First-principles data

[PBE] cobalt monoboride [#62], (001) surface, film 5.8 angstroms in thickness: electronic density of states near the Fermi level (within about 0.2 eV) = 0.851 states/eV per atom
[PBE] cobalt aluminide, film, in (100) orientation,, thickness t ≈ 8 Å (ordered-cell indices), Ga substitution at the outermost Al sites: electronic density of states near the Fermi level (within about 0.2 eV) = 1.047 states/eV per atom, spin polarization near the Fermi level = -49.05 %, largest atomic spin magnetic moment = 1.274 μB
[PBE] TiTaSi4 [#22], (110) surface, film 8.3 angstroms in thickness: electronic density of states near the Fermi level (within about 0.2 eV) = 0.529 states/eV per atom
[PBE] C49-titanium disilicide, (001) surface, film 3.6 angstroms in thickness: electronic density of states near the Fermi level (within about 0.2 eV) = 0.691 states/eV per atom
[PBEsol] TiCrSi2 [Imm2]: electronic density of states near the Fermi level (within about 0.2 eV) = 0.527 states/eV per atom, Fermi velocity averaged over the Fermi surface = 3.331 10⁵ m/s, Hill-averaged shear modulus GH = 83.47 GPa, VRH Young's modulus = 215.6 GPa, VRH Poisson's ratio = 0.292, longitudinal acoustic velocity (polycrystalline average) = 7.597 km/s
[LDA] InNbSi2 [#160], (11-20) surface, film 3.4 angstroms in thickness (remark: doubtful): electronic density of states near the Fermi level (within about 0.2 eV) = 0.407 states/eV per atom
[PBE] epsilon-Cu3Sn [#59], (100) surface, film 4.3 angstroms in thickness: electronic density of states near the Fermi level (within about 0.2 eV) = 0.513 states/eV per atom
[optB88-vdW] B2 PtAl [Pm-3m], (110) surface, 19.7 Å film: electronic density of states near the Fermi level (within about 0.2 eV) = 0.346 states/eV per atom
[optB88-vdW] cadmium tin arsenide [#166]: electronic density of states near the Fermi level (within about 0.2 eV) = 0.579 states/eV per atom, Fermi velocity averaged over the Fermi surface = 7.275 10⁵ m/s
[PBE] TaW2N3 [P-6m2], (11-20) surface, 4.4 Å film: electronic density of states near the Fermi level (within about 0.2 eV) = 0.715 states/eV per atom
[optB86b-vdW] HfMo [#65]: electronic density of states near the Fermi level (within about 0.2 eV) = 1.064 states/eV per atom, Fermi velocity averaged over the Fermi surface = 5.322 10⁵ m/s
[LDA] SrLaGe4 [#191], (11-20) surface, film 4.4 angstroms in thickness: electronic density of states near the Fermi level (within about 0.2 eV) = 0.423 states/eV per atom
[LDA] ZrWC2, film, in (11-20) orientation,, thickness t ≈ 9 Å (ordered-cell indices), Ti substitution at the outermost W sites: electronic density of states near the Fermi level (within about 0.2 eV) = 0.380 states/eV per atom, largest atomic spin magnetic moment = 0.000 μB
[PBE] Bi3Se2S [#164], (11-20) surface, film 9.0 angstroms in thickness (remark: doubtful): electronic density of states near the Fermi level (within about 0.2 eV) = 0.406 states/eV per atom
[PBEsol] CoNiCu [#156], (11-20) surface, film 6.2 angstroms in thickness: electronic density of states near the Fermi level (within about 0.2 eV) = 1.144 states/eV per atom, spin polarization near the Fermi level = -69.86 %, largest atomic spin magnetic moment = 1.849 μB
[PBEsol] LiFeSSe [#156], (11-20) surface, film 8.8 angstroms in thickness (remark: doubtful): electronic density of states near the Fermi level (within about 0.2 eV) = 0.733 states/eV per atom
[PBE] ferrous chloride [#136], (100) surface, film 5.9 angstroms in thickness (remark: not the ground state; doubtful): electronic density of states near the Fermi level (within about 0.2 eV) = 0.891 states/eV per atom
[PBE] FeB-type titanium monosilicide [#62], (010) surface, film 5.4 angstroms in thickness: electronic density of states near the Fermi level (within about 0.2 eV) = 0.614 states/eV per atom
[rev-vdW-DF2] yttrium phosphide [#225], (001) surface, film 14.0 angstroms in thickness: electronic density of states near the Fermi level (within about 0.2 eV) = 0.093 states/eV per atom
[revPBE] CaCo2P2 [#139]: electronic density of states near the Fermi level (within about 0.2 eV) = 0.530 states/eV per atom, spin polarization near the Fermi level = 25.72 %, largest atomic spin magnetic moment = 0.575 μB [observed: ordered moment = 0.32 μB (for Co, by neutron diffraction, on a powder)]
[WC] CuZn [#166], (10-10) surface, film 4.5 angstroms in thickness (remark: doubtful): electronic density of states near the Fermi level (within about 0.2 eV) = 0.361 states/eV per atom
[PBEsol] FeB-type YNi [#62], (010) surface, film 6.1 angstroms in thickness: electronic density of states near the Fermi level (within about 0.2 eV) = 0.657 states/eV per atom
[r2SCAN] ordered W0.5Mo0.5C [#187]: electronic density of states near the Fermi level (within about 0.2 eV) = 0.169 states/eV per atom, Fermi velocity averaged over the Fermi surface = 5.458 10⁵ m/s
[PBE] Rh3Si2 [#164], (0001) surface, film 10.1 angstroms in thickness: electronic density of states near the Fermi level (within about 0.2 eV) = 0.549 states/eV per atom
[PBEsol] CoCuSi4 [#166], (11-20) surface, film 5.8 angstroms in thickness: electronic density of states near the Fermi level (within about 0.2 eV) = 0.512 states/eV per atom
[r2SCAN] Ag2CuSb [#31], (100) surface, film 9.2 angstroms in thickness: electronic density of states near the Fermi level (within about 0.2 eV) = 0.148 states/eV per atom
[PBE] MnFeNi [#156], (11-20) surface, film 6.1 angstroms in thickness (remark: doubtful): electronic density of states near the Fermi level (within about 0.2 eV) = 1.589 states/eV per atom
[rSCAN] aluminum [#225]: electronic density of states near the Fermi level (within about 0.2 eV) = 0.357 states/eV per atom, Fermi velocity averaged over the Fermi surface = 15.41 10⁵ m/s
[PBE] W2MoSi6 [#12], (100) surface, film 11.8 angstroms in thickness: electronic density of states near the Fermi level (within about 0.2 eV) = 0.475 states/eV per atom
[PBEsol] ZrB12 [Fm-3m], (001) surface, 11.1 Å film: electronic density of states near the Fermi level (within about 0.2 eV) = 0.167 states/eV per atom
[LDA] CoPd [#164]: electronic density of states near the Fermi level (within about 0.2 eV) = 0.801 states/eV per atom, Fermi velocity averaged over the Fermi surface = 3.986 10⁵ m/s, spin polarization near the Fermi level = -49.08 %, largest atomic spin magnetic moment = 1.774 μB [observed: CoPd (alloy, Fm-3m): ordered moment = 2 μB (for Co, neutron diffuse scattering)]
[PBE] ordered NiSi0.5Ge0.5 [#26], (010) surface, film 11.5 angstroms in thickness: electronic density of states near the Fermi level (within about 0.2 eV) = 0.514 states/eV per atom